1. Eu [Im-3m]: vdW-DF-cx lattice constant a 4.232 Å
2. cubic AuSc [Pm3̄m]: r2SCAN+D3 lattice constant a 3.363 Å; vs lab value: a = 3.37 Å (CsCl type, 298 K)
3. NaH [Fm-3m]: HSE06 hybrid DFT lattice constant a 4.811 Å; vs lab value: a = 4.88 Å (rock salt, X-ray diffraction)
4. Dy2O3 [Ia-3]: DFT (PBE) lattice constant a 10.668 Å; vs lab value: a = 10.67 Å (cubic)
5. cubic PrB₆ [Pm3̄m]: DFT (PBEsol) lattice constant a 4.122 Å; vs lab value: a = 4.13 Å (cubic, X-ray diffraction)
6. ZrW2O8 [P213]: rVV10 lattice constant a 9.297 Å; vs lab value: a = 9.18 Å (cubic, 2 K, high-resolution powder diffraction)
7. orthorhombic NiLaC₂ [Amm2]: r2SCAN meta-GGA lattice constant a 4.010 Å; vs lab value: a = 3.956, b = 4.563, c = 6.204 Å (on the paper's own axes)
8. CdMoTeO6 [P-421m]: r2SCANh lattice constant a 5.270 Å, c-axis length 9.133 Å; vs lab value: a = 5.284 Å (tetragonal)
9. tetragonal KN3 [I4/mcm]: HSE06 hybrid DFT lattice constant a 6.160 Å, c-axis length 7.178 Å; vs lab value: a = 6.094, c = 7.056 Å (KHF2 type, tetragonal, X-ray diffraction)
10. CsCl-type RhSc: PBE0 lattice constant a 3.206 Å; vs lab value: a = 3.204 Å (CsCl type)
11. α-Ta₂SrO₆: optB88-vdW lattice constant a 11.101 Å, b 7.667 Å, c-axis length 5.636 Å; vs lab value: a = 11.013, b = 7.632, c = 5.621 Å (diffraction, on the paper's own axes)
12. Pb3Bi(PO4)3 [Cc]: rVV10 lattice constant a 10.492 Å, b 14.802 Å, c-axis length 9.083 Å, β 125.17 °
13. B1 YN: MS2 lattice constant a 4.885 Å; vs lab value: a = 4.894 Å (powder)
14. monoclinic AlBr₃ [P2₁/c]: AM05 (remark: it relaxed far from the starting structure) lattice constant a 9.769 Å, b 11.304 Å, c-axis length 16.365 Å, β 96.21 °
15. monoclinic Sn₂K₂S₅ [C2/c]: DFT (PBE) lattice constant a 11.248 Å, b 8.019 Å, c-axis length 11.723 Å, β 108.08 °
16. monoclinic TaAlCa₂O₆ [P2₁/c]: PBE+D3 lattice constant a 5.364 Å, b 5.438 Å, c-axis length 9.310 Å, β 125.04 °
17. orthorhombic Cu₂CsI₃ [Cmcm]: AM05 lattice constant a 10.183 Å, b 13.675 Å, c-axis length 6.192 Å; vs lab value: a = 10.548, b = 13.172, c = 6.097 Å (diffraction, on the paper's own axes)
18. corundum-type Mg4Ta2O9 [P-3c1]: r2SCAN+D3 lattice constant a 5.138 Å, c-axis length 13.975 Å; vs lab value: a = 5.161, c = 14.043 Å
19. orthorhombic InLiS₂: r2SCAN+D3 lattice constant a 6.891 Å, b 8.033 Å, c-axis length 6.479 Å; vs lab value: a = 6.874, b = 8.033, c = 6.462 Å (orthorhombic wurtzite-type (beta-NaFeO2 type), Pna21 setting, X-ray diffraction, on the paper's own axes)
20. hetaerolite (Mn₂ZnO₄): vdW-DF2 lattice constant a 5.835 Å, c-axis length 9.615 Å; vs lab value: a = 5.72, c = 9.24 Å (hetaerolite)
21. Ge: r2SCAN meta-GGA lattice constant a 5.680 Å; vs lab value: a = 5.66 Å (298 K)
22. tetragonal MnGeAs₂ [I4̄2d]: DFT (PBE) lattice constant a 5.823 Å, c-axis length 11.146 Å
23. tetragonal AgTi₂ [I4/mmm]: SCAN lattice constant a 2.944 Å, c-axis length 11.682 Å; vs lab value: a = 2.95 Å (MoSi2 type (C11b))
24. AlB2-type TiB₂: LAK lattice constant a 3.034 Å, c-axis length 3.247 Å; vs lab value: a = 3.03, c = 3.22 Å (hexagonal)
25. rhombohedral BiTlTe₂ [R3̄m]: r2SCAN+D3 lattice constant a 4.523 Å, c-axis length 23.551 Å; vs lab value: a = 4.527 Å (X-ray diffraction)
26. orthorhombic KH₃Se₂O₆ [Pbcn]: revPBE+D3 lattice constant a 15.979 Å, b 6.284 Å, c-axis length 6.448 Å
27. eulytine (Bi₄Si₃O₁₂): BLYP lattice constant a 10.612 Å; vs lab value: a = 10.3 Å (eulytite, neutron diffraction)
28. Fe2B2O5 [P-1]: r2SCAN meta-GGA lattice constant a 3.254 Å, b 6.124 Å, c-axis length 9.314 Å, α 104.24 °, β 90.38 °, γ 91.63 °; vs lab value: a = 3.239, b = 6.168, c = 9.387 Å (single crystal, single-crystal X-ray diffraction, on the paper's own axes)
29. orthorhombic AgIO₃ [Pca2₁]: BEEF-vdW (remark: it relaxed far from the starting structure) lattice constant a 15.577 Å, b 7.440 Å, c-axis length 6.050 Å; vs lab value: a = 15.17, b = 7.265, c = 5.786 Å (diffraction, on the paper's own axes)
30. orthorhombic Sn₂Hg₃K₂S₈ [Aea2]: r2SCAN meta-GGA lattice constant a 19.776 Å, b 10.031 Å, c-axis length 8.551 Å; vs lab value: a = 19.563, b = 9.853, c = 8.467 Å (293 K, diffraction, on the paper's own axes)
31. cubic BSb [F4̄3m]: HSE06 hybrid DFT lattice constant a 5.226 Å
32. tetragonal PbLi₂GeS₄ [I4̄2m]: DFT-LDA lattice constant a 6.421 Å, c-axis length 7.593 Å; vs lab value: a = 6.522, c = 7.76 Å (tetragonal, 173 K)